Simulation summary

* monoclinic AgLi2F4 in C2/c, monoclinic, Mg incorporated on the Li sublattice (site 1 of 2), 25% Mg: DFT (PBE) lattice constant a 11.58 Å, lattice constant b 6.028 Å, lattice constant c 5.129 Å, mean distance from the doped site to its 6 nearest neighbours 2.003 Å, change in volume per atom 5.091 %
* tetragonal Ga2Sc2Mg in P4/mbm, tetragonal, Al incorporated on the Mg sublattice, 1 in 6: DFT (PBEsol) lattice constant a 7.120 Å, lattice constant c 3.785 Å, mean distance from the doped site to its 4 nearest neighbours 2.830 Å, change in volume per atom -1.069 %
* CdI2-type HfS2, I incorporated on the S sublattice, under -3% of biaxial strain in the (0001) plane, 1 in 18: PBE+D3(BJ) lattice constant a 3.497 Å, lattice constant c 6.002 Å, mean distance from the doped site to its 3 nearest neighbours 2.889 Å, change in volume per atom 3.118 %
* Mg4SiGe in P4/mmm: DFT (PBE) lattice constant a 4.517 Å, lattice constant c 6.381 Å
* LiGaSe2 in Pna21, Br substituting for Se (site 1 of 2), 1 in 16: DFT (PBEsol) lattice constant a 7.024 Å, lattice constant b 8.245 Å, lattice constant c 6.577 Å, mean distance from the doped site to its 4 nearest neighbours 2.648 Å, change in volume per atom 1.592 %
* trigonal ZrHf2CN2 in P-3m1, trigonal: DFT (PBEsol) lattice constant a 3.220 Å, lattice constant c 7.884 Å, density 11.46 g/cm³, mean distance to the nearest neighbour 2.274 Å, shortest distance between two atoms 2.270 Å
* cubic ordered KBr0.75Cl0.25 in Im-3m, cubic, S incorporated on the Br sublattice, 1 in 12: DFT (PBEsol) lattice constant a 7.762 Å, mean distance from the doped site to its 8 nearest neighbours 3.327 Å, change in volume per atom -0.687 %
* BiSbTe3, As incorporated on the Te sublattice (next to 2 Bi and 1 Sb) in a sheet, 1 in 12: DFT (PBE) lattice constant a 4.311 Å, lattice constant b 7.523 Å, height between the outermost atoms 7.603 Å, mean distance from the doped site to its 3 nearest neighbours 2.808 Å, change in area per atom -1.949 %
* GaAl3O6 in R-3: DFT (PBEsol) lattice constant a 4.839 Å, lattice constant c 13.89 Å, density 4.362 g/cm³, mean distance to the nearest neighbour 1.863 Å, shortest distance between two atoms 1.841 Å
* orthorhombic AlCuNb2 in Pmmm, orthorhombic, Ga incorporated on the Al sublattice, under -0.5% of biaxial strain in the (001) plane ({100} on the underlying tetragonal axes), 25% Ga: DFT (PBEsol) lattice constant a 2.795 Å, lattice constant b 4.000 Å, lattice constant c 5.507 Å, mean distance from the doped site to its 12 nearest neighbours 2.803 Å, change in volume per atom 0.112 %
* CuPt-ordered In0.5Al0.5P in R3m, rhombohedral: DFT (PBE) lattice constant a 4.047 Å, lattice constant c 19.86 Å
* cubic Hg3Zr in Pm-3m, cubic: DFT (PBEsol) lattice constant a 4.369 Å; vs observed: a = 4.365 Å (X-ray powder diffraction)
* monoclinic ordered W0.4Mo0.6S0.6Se1.4 in Cm, monoclinic, Cl incorporated on the S sublattice (site 3 of 3), 1 in 6: r²SCAN+D3(BJ) lattice constant a 13.00 Å, lattice constant b 3.267 Å, lattice constant c 14.72 Å, mean distance from the doped site to its 3 nearest neighbours 2.529 Å, change in volume per atom 0.350 %
* orthorhombic AlCuTi2 in Pmmm, orthorhombic: r2SCAN meta-GGA lattice constant a 2.904 Å, lattice constant b 3.879 Å, lattice constant c 5.340 Å, density 5.143 g/cm³, mean distance to the nearest neighbour 2.641 Å, shortest distance between two atoms 2.613 Å
* monoclinic ScYO3 in P2_1/m, monoclinic: r2SCAN meta-GGA lattice constant a 5.838 Å, lattice constant b 3.775 Å, lattice constant c 5.877 Å, density 4.692 g/cm³, mean distance to the nearest neighbour 2.095 Å, β of the conventional cell 96.35 °; vs observed: ScYO3 (perovskite, Pnma): density 4.931 g/cm³ (from unit-cell volume)
* tetragonal NbTi3ZrN5 in I4mm, tetragonal: r2SCAN meta-GGA lattice constant a 3.086 Å, lattice constant c 21.81 Å
* zinc blende ZnS in F-43m, cubic: DFT-LDA lattice constant a 5.306 Å; vs observed: a = 5.41 Å (quoted from Landolt-Börnstein)
* orthorhombic CrInO2Cl2 in Pmm2, orthorhombic, vanadium incorporated on the Cr sublattice, 1 in 4: rev-vdW-DF2 lattice constant a 3.395 Å, lattice constant b 3.936 Å, lattice constant c 7.978 Å, mean distance from the doped site to its 4 nearest neighbours 2.062 Å, change in volume per atom 0.274 %
* monoclinic Ge2SiN4 in P2_1/m, monoclinic: DFT (PBEsol) lattice constant a 7.884 Å, lattice constant b 3.024 Å, lattice constant c 7.916 Å, density 4.642 g/cm³, mean distance to the nearest neighbour 1.778 Å, β of the conventional cell 119.6 °
* monoclinic Si5C in C2/m, monoclinic, Mg incorporated on the Si sublattice (site 1 of 5), 1 in 20: DFT (PBE) lattice constant a 19.16 Å, lattice constant b 3.504 Å, lattice constant c 6.339 Å, mean distance from the doped site to its 4 nearest neighbours 2.633 Å, change in volume per atom -1.688 %
* SnSSe, 2D sheet: DFT (PBEsol) lattice constant a 3.725 Å, height between the outermost atoms 3.062 Å
* trigonal TaSi2 in P3_212, trigonal: DFT (PBE) lattice constant a 4.808 Å, lattice constant c 6.595 Å
* tetragonal Ni4PtCo2Fe in P-4m2, tetragonal: DFT (PBEsol) lattice constant a 3.560 Å, lattice constant c 7.024 Å
* CsCl-type PdLi in Pm-3m, cubic: DFT (PBEsol) lattice constant a 2.940 Å, density 7.411 g/cm³, mean distance to the nearest neighbour 2.546 Å, shortest distance between two atoms 2.546 Å; vs observed: a = 2.986 Å (diffraction)
* In2SeS in Cm: PBE+D3(BJ) lattice constant a 20.50 Å, lattice constant b 3.946 Å, lattice constant c 8.468 Å, density 5.138 g/cm³, mean distance to the nearest neighbour 2.573 Å, β of the conventional cell 105.3 °
* cubic Ni6PtFe in Fm-3m, cubic, Ag incorporated on the Pt sublattice, 1 in 4: DFT (PBEsol) lattice constant a 7.103 Å, mean distance from the doped site to its 12 nearest neighbours 2.531 Å, change in volume per atom 0.222 %
* InGaN2 in R3m, C substituting for N (next to 1 Ga and 3 In), 1 in 14: DFT (PBE) lattice constant a 3.388 Å, lattice constant c 16.82 Å, mean distance from the doped site to its 4 nearest neighbours 2.096 Å, change in volume per atom 0.621 %
* monoclinic PdPtTe4 in C2/m, monoclinic: DFT (PBEsol) lattice constant a 12.37 Å, lattice constant b 4.038 Å, lattice constant c 7.000 Å, density 9.339 g/cm³, mean distance to the nearest neighbour 2.692 Å, β of the conventional cell 124.4 °
* SiC in R-3m: DFT (PBE) lattice constant a 3.100 Å, lattice constant c 16.04 Å, density 2.991 g/cm³, mean distance to the nearest neighbour 1.761 Å, shortest distance between two atoms 1.609 Å; vs observed: SiC (hexagonal, P63mc): density 3.2 g/cm³ (300 K)
* rhombohedral ordered Zr0.5Ti0.5N in R-3m, rhombohedral: DFT-LDA lattice constant a 3.088 Å, lattice constant c 15.08 Å
* orthorhombic Al2InN3 in Cmc2_1, orthorhombic: DFT (PBE) lattice constant a 9.831 Å, lattice constant b 5.654 Å, lattice constant c 5.250 Å
* VNbS4 in P-6m2, Ru substituting for Nb, 1 in 4: rVV10 lattice constant a 3.265 Å, lattice constant c 12.14 Å, mean distance from the doped site to its 6 nearest neighbours 2.431 Å, change in volume per atom -1.930 %